Compound	Space group	Case	experiment	Method	Remark	Result
(0001) Os2Re2Ru surface	P63/mmc, #194	-	-	PET-MAD, on a structure that it relaxed and DFT didn't	-	adsorption energy of H by a learned potential, which relaxed the structure -0.45 eV; adsorption energy of N by a learned potential, which relaxed the structure -0.82 eV; adsorption energy of H less that of N by a learned potential, which relaxed the structure 0.37 eV
Cl4Li2Zn	Cmmm, #65	-	-	r2SCAN	-	theoretical least direct gap 5.07 eV
polycrystalline Al containing 0.15% Ca (grain size 120 nm, Σ5(310) boundaries)	-	-	-	VASP (PBEsol) with Borisov's relation	-	activation energy of the metal in the covered boundary 1.31 eV; solute left in the grains 0.044 at%; segregation energy -1.36 eV; log10 of the lifetime in hours 3.61
CrLiO6Si2 pyroxene	C2/c, #15	-	-	r2SCAN+U	the magnetic order is undecided	net magnetic moment 0.0 μB per atom
GeO4Ti	Pnc2, #30	-	-	HSE06	-	theoretical band gap 4.2 eV
(10-10) GaN surface	-	-	electron affinity 4.06 eV ((10-10) face, scanning tunnelling spectroscopy in vacuum); GaN (P63mc): ionisation energy 7.5 eV (p-type; sum of electron affinity and band gap)	r2SCAN	-	ionisation energy by the slab's functional 5.97 eV; electron affinity by the slab's functional 3.61 eV
Li6CaThN4	P2/m	-	-	r2SCAN	-	net magnetic moment 0.0 μB per atom
BiCa2I	R-3m, #166	hydrogen interstitial	-	r2SCAN+rVV10, against HSE06's band edges	-	defect's donor level, below the conduction-band bottom 1.12 eV; defect's acceptor level, above the valence-band top 0.46 eV; defect's deepest level, from the nearer band edge 0.46 eV
IOSc	R-3m, #166	-	-	HSE06+D3	-	net magnetic moment 0.0 μB per atom
(001) CsGa4Ir2Pt2 surface	P4/mmm, #123	-	-	r2SCAN+rVV10	-	work function 1.6 eV
CaCdPd6	Pmma, #51	-	-	r2SCAN	-	volume 16 Å³ per atom
γ-MoNa2O4	-	-	MoNa2O4 (Fd-3m): formation enthalpy -364 kcal/mol (298 K)	r2SCAN	-	formation energy -2.2 eV per atom
BBaN2Na	Cmcm, #63	-	-	PBE	-	net magnetic moment 0.0 μB per atom
(0001) CdI surface	P-3m1, #164	-	-	r2SCAN+rVV10	-	ionization potential 6.0 eV
LuNaO4Sn	Pnma, #62	-	-	TASK	-	theoretical excess of the least direct gap over the band gap in TASK 0.00 eV
BeI14Pb6	R3, #146	-	-	rev-vdW-DF2	-	volume 42 Å³ per atom
Nb8AsSe	P4/nmm	-	-	r2SCAN	-	volume 19 Å³ per atom
Ba2Bi3	Immm	(101) surface	-	PBE	-	surface energy 0.4 J/m²
YScAg2	Fm-3m	-	-	PBE	-	density 6.50 g/cm³; cohesive energy 3.64 eV/atom; states at Fermi level 0.74 per eV per atom
H in Al with 10000 ppm Sc at 150 °C	-	-	-	PBE	-	migration barrier 0.152 eV; trap's binding energy 0.223 eV
ZrMo3	Pm-3n	-	-	r2SCAN	-	density 9.07 g/cm³; energy above competing phases 354 meV/atom; cohesive energy 5.39 eV/atom; states at Fermi level 1.01 per eV per atom
Al2Be3O18Si6 beryl	-	-	-	r2SCAN	-	net magnetic moment 0.0 μB per atom
Cs2NaErCl6	Fm-3m	-	formation enthalpy -2405 kJ/mol (ideal cryolite (elpasolite), cubic, single crystal, 298 K, solution calorimetry with thermochemical cycle)	r2SCAN+rVV10	-	formation energy -2.5 eV per atom
H–Si–O–Si–OH dimers at −1% strain	-	-	-	PBE	-	strain and crowding energy -0.06 eV per dimer; ionisation energy 4.53 eV
(111) O11Sr12 surface	P4/mmm, #123	-	-	r2SCAN+rVV10	-	surface energy 0.7 J/m²
SrThSb	I4/mmm	-	-	r2SCAN+rVV10	-	largest atomic moment 0.21 μB; magnetisation 0.11 T; size of the spin polarisation at Fermi level 11 %
CoCuGa	P4mm, #99	-	-	r2SCAN	-	net magnetic moment 0.2 μB per atom
CuGa5Zr2	I4/mmm, #139	hydrogen interstitial	-	r2SCAN	-	binding energy of one added H atom -0.62 eV; volume that one added H atom takes up 4.6 Å³; change of the cell's net moment with one H atom added 0.00 μB
NdNiAl4	Cmcm	-	-	r2SCAN	-	density 4.85 g/cm³; energy above competing phases 5 meV/atom; states at Fermi level 0.32 per eV per atom
AlN: AlN with 1 B, 1 Sc and 1 H added, and 2 Al removed, in charge state −1, structure ce1eed	-	-	-	our DFT code (PBEsol)	-	energy from the start -1.57 eV
AsF8Tl	P1, #1	-	-	r2SCAN+rVV10	-	theoretical band gap 2.7 eV
matlockite-type CaClH	-	-	-	r2SCAN+rVV10	-	net magnetic moment 0.0 μB per atom